Simulation summary

[HSE06] LuSc2ZnN (P4/mmm): lowest optical-branch frequency at the BZ center (negative for an imaginary mode) = 110.9 cm⁻¹
[PBEsol] Mn3Fe2Co2 (Fmmm), +1.6% uniaxial strain along [001]: net magnetization = 1.5 μ_B/atom
[optB88-vdW] ZrTa2C3 (I4/mmm): density of states N(E) averaged over approximately EF ± 0.2 eV = 0.304 states/eV per atom
[MS1] In2Sn3S3Te3 (R3m): density of states N(E) averaged over approximately EF ± 0.4 eV = 0.258 states/eV per atom
[rev-vdW-DF2] BiF3 (Cmcm) (remark: doubtful: two programs disagree under rev-vdW-DF2): V/N = 14 Å^3/atom [experiment: BiF3 (Fm-3m): volume 12.09 Å³/atom (295 K, diffraction)]
[PBEsol] Co3Cu5 (P4/mmm): unit-cell edge length a = 2.444 Å, unit-cell edge length c = 14.74 Å, density ρ = 9.326 g/cm³, avg. NN distance rNN = 2.444 Å
[LDA] Al3B3N4As2 (P3m1), -1.5% biaxial strain in the (0001) plane: density of states N(E) averaged over approximately EF ± 0.4 eV = 0.098 states/eV per atom
[mBEEF] TiWRu2Si4 (P2/m), on the lattice of TiWNi2Si4: calculated band gap = 0.0 eV